Within optB88-vdW, a nanosheet of orthorhombic WMoSe4 (space group Pmmn, No. 59) (1 layer thick) is found to have a computed smallest direct gap of 1.422 eV. In experiments on bulk WMoSe4 (alloy, P63/mmc), the smallest direct gap is 1.6 eV (80 K, reflectance). Within DFT (PBE), the (11-20) rhombohedral Si2GeSn surface (space group R3m, No. 160) (film thickness: 4.1 Å, termination: H) is found to have a computed smallest direct gap of 2.070 eV. A slab model of the (010) surface of MgZn2S3 (film thickness ~12 Å, {110}-oriented with respect to the parent cubic axes) was studied in DFT-LDA, where its computed smallest direct gap equals 2.544 eV. the (11-20) rhombohedral Ga3Al2P5 surface (space group R3m, No. 160) (7.8 Å slab) was studied in HSE06+D3(BJ), where its computed smallest direct gap equals 2.382 eV.